Task: estimate the AMSET without the carriers' screening of phonons (r2SCAN's bands fitted to HSE06's, with spin-orbit coupling) result for HgCu2SiS4 (Pmn21).
Answer: relative contribution of polar optical phonons to electron scattering in the pure crystal at 600 K 93 %, thermoelectric power factor (PF) anisotropy ratio, best/worst axis, with electron doping optimised for the best axis (AMSET, T = 600 K) 2.9, (S²σ)_max along the best-performing axis (n-type, T = 600 K, AMSET) 6.1 μW/(cm K²), electrical conductivity at an electron concentration of 10¹⁹ cm⁻³ and 600 K (AMSET) 78 S/cm and μ_n from AMSET at 600 K and 10¹⁹ electrons/cm³ 49 cm²/(V s)

Task: estimate the HSE06 result for AlZnSbTe (Pca21) (temperature: 300).
Answer: κ_L along the highest-κ_L direction (BTE, HSE06, 300 K) 12.54 W/(m K), mean lattice contribution to the thermal conductivity at 300 K with all elements monoisotopic (Boltzmann equation, HSE06) 11.37 W/(m K), four-phonon scattering fraction for heat-carrying phonons at 300 K (BTE, HSE06) 11.7 %, cutoff MFP giving half of the total lattice thermal conductivity at 300 K by the BTE with the HSE06 hybrid functional 232.5 nm, lattice thermal conductivity κ_a at 300 K (Boltzmann transport, HSE06 hybrid functional) 9.93 W/(m K) and HSE06 phonon thermal conductivity in the b direction at 300 K from Boltzmann transport theory 10.72 W/(m K)

Q: What does r2SCAN, from the optical spectrum give for VMnS3 (P21/m)?
A: The plasma frequency ω_p of the free electrons is 1.32 eV.

Q: What does a learned potential, harmonic, on a structure that the potential relaxed and DFT didn't give for Zr2Se3S3 (Pm)?
A: The MLIP-predicted lowest ω_opt(Γ) (< 0 if imaginary) is 46 cm⁻¹, the highest Γ-point phonon frequency without LO-TO splitting (machine-learning potential) is 433 cm⁻¹, the lowest phonon frequency at cell-doubling wavevectors from a machine-learning potential (negative if imaginary) is 15 cm⁻¹, the wavenumber of the largest imaginary mode from a machine-learned force field (written as negative, 0 if absent) is 0 cm⁻¹, the MLIP maximum phonon frequency is 445 cm⁻¹ and the average phonon frequency from a machine-learning interatomic potential is 202 cm⁻¹.

Q: What does r²SCAN give for ZnPt5As (P4/mmm)?
A: The atomic volume is 15.7 Å³/atom.

Q: What does r²SCAN give for Zn2HgMgSe4 (I-4)?
A: The enthalpy of formation is -0.85 eV/atom.

Q: What does Boltzmann equation in the hybrid HSE06+D3 give for tetradymite-type Sb2Te2Se (R-3m) (temperature: 300)?
A: The average phonon linewidth as a percentage of frequency at 300 K from a BTE calculation at the HSE06 level is 2.49 % and the relative weight of the Wigner coherence term in κ_lat at 300 K (BTE with the HSE06 hybrid functional) is 5.88 %.

Task: estimate the r2SCAN+rVV10 result for a (116)-oriented surface of Sn2ZnMgAs4 (I-4).
Answer: surface energy per unit area 0.85 J/m^2

Q: What does HSEsol, of the electrons alone, at long wavelengths give for Al2SbP (I-42d)?
A: The linear birefringence is 0.004 and the RI is 2.991.

Q: What does HSE06 give for ScAgSe2 (P-3m1)?
A: The computed smallest valence-to-conduction band separation at the same k-point is 2.21 eV.

Q: What does Meep, on r2SCAN give for Mn3BaO6 (C2/m)?
A: The WGP extinction ratio at 248 nm is 15.7 dB and the WGP transmittance at 248 nm is 52 %.

Q: What does r²SCAN give for Zn5Ru (P-62m)?
A: The K_0 is 128 GPa.

Task: estimate the r²SCAN result for NbHf4N4 (I4/m).
Answer: density 12.67 g/cm3, energy relative to the most stable decomposition products 49 meV atom⁻¹, cohesive energy E_c 7.33 eV/atom and N(E_F) 0.31 per eV per atom

Q: What does G0W0@r2SCAN, with spin-orbit coupling where it matters, averaged at 300 K, over all directions give for BiSbSe3 (Pnma) (start: r²SCAN, carriers: holes)?
A: The avg. m_h* at the G0W0 level is 1.28 m_0.

Q: What does HSE06 give for ordered Mg0.125Cd0.875O (Fm-3m)?
A: The atomic volume is 12.6 Å³/atom.

Q: What does r²SCAN give for the (110) surface of ScCo3C (Pm-3m)?
A: The E_vac − E_F is 4.13 eV.

Q: What does r2SCAN+U+rVV10 give for the (10-10) surface of Sr3Fe3SbSi2O14 (P321)?
A: The surface energy per unit area is 1.15 J/m^2.

Task: estimate the r²SCAN result for Cd2Si2AsP3 (C2).
Answer: electron effective mass in the lightest direction 0.30 m_0, m*_e along the heaviest axis 0.64 m_0, vertical energy gap from the conduction band edge to the next band up 0.56 eV, minimum energy separation to the next conduction band for states near the CBM 0.56 eV, magnitude of the exchange splitting of the conduction band edge 0.00 eV and hole effective mass in the lightest direction 0.22 m_0

Q: What does r2SCAN+rVV10 give for a (112)-oriented surface of AlMn4V3 (Pmmm)?
A: The E_vac − E_F is 4.65 eV.

Task: estimate the Meep, on r2SCAN result for ZrSc2N3 (Immm).
Answer: WGP extinction ratio at 365 nm 8.8 dB and WGP transmittance at 365 nm 79 %

Q: What does r²SCAN give for Heusler GaHfCo2?
A: The atomic volume is 13.6 Å³/atom.

Task: estimate the an optimally tuned hybrid (PBE-based) result for Al3AsSe3 (Cm).
Answer: tuned percentage of short-range HF exchange 39.7 % and spread of the WF selected for tuning 2.27 Å²

Q: What does the Bethe-Salpeter equation (on r2SCAN's bands) give for olivine cadmium orthogermanate?
A: The Bethe-Salpeter binding energy E_b of the first singlet exciton is 0.249 eV and the E(first non-dark singlet) − E(S_1) is 249 meV.

Task: estimate the Boltzmann equation in PET-MAD, on a structure that the potential relaxed and DFT didn't result for HgCa4Se5 (R3m) (temperature: 300).
Answer: average lattice thermal conductivity at 300 K from the Boltzmann transport equation with a machine-learned potential 1.61 W/(m K), lattice thermal conductivity along the most conductive direction at 300 K from the Boltzmann transport equation with a machine-learned potential 2.07 W/(m K), lowest directional lattice thermal conductivity at 300 K from the Boltzmann transport equation with a machine-learning interatomic potential 0.68 W/(m K), lattice thermal conductivity anisotropy ratio κ_max/κ_min at 300 K (BTE, machine-learned potential) 3.06, MLIP-BTE average κ_lat at 300 K with no isotope scattering 1.63 W/(m K) and mean relative phonon linewidth at 300 K (BTE, machine-learning potential) 4.07 %

Task: estimate the r²SCAN result for GaBe2CuTe4 (I-4) (temperature: 300).
Answer: c-axis lattice thermal conductivity at 300 K from the Boltzmann transport equation with r2SCAN 16.93 W/(m K)

Q: What does HSE06 give for cubic zirconium pyrovanadate (Pa-3)?
A: The computed smallest valence-to-conduction band separation at the same k-point is 4.18 eV, the density is 2.88 g/cm3 and the energy relative to the most stable decomposition products is -75 meV atom⁻¹.
In the lab, it shows an optical gap of 2.05 eV (ceramic, 298 K, UV-vis absorption) and a density of 3.0223 g/cm³ (cubic, ceramic, 300 K, XRD Rietveld refinement).

Q: What does HSE06 give for RbVO3 (rubidium metavanadate) (Pbcm)?
A: The atomic volume is 17.9 Å³/atom.
Experimentally, it has a volume of 17.18 Å³/atom (diffraction).

Task: estimate the r²SCAN result for Ga8CuSc2 (P4/mmm).
Answer: net spin moment 0.00 μB per atom

Q: What does r²SCAN give for CsPbLaF6 (P3)?
A: The density is 6.38 g/cm3, the energy relative to the most stable decomposition products is 21 meV atom⁻¹ and the cohesive energy E_c is 4.90 eV/atom.

Q: What does r2SCAN+rVV10 give for Sr2Cu2ThSe5 (C2/m)?
A: The computed E_g is 0.89 eV.

Task: estimate the r2SCAN, with independent particles result for bcc cobalt metal.
Answer: film extinction coefficient at 193 nm 1.25 and optical constant n of the film at a wavelength of 193 nm 1.40

Q: What does r²SCAN give for Cd4GeSe6 (Cc)?
A: The enthalpy of formation is -0.63 eV/atom.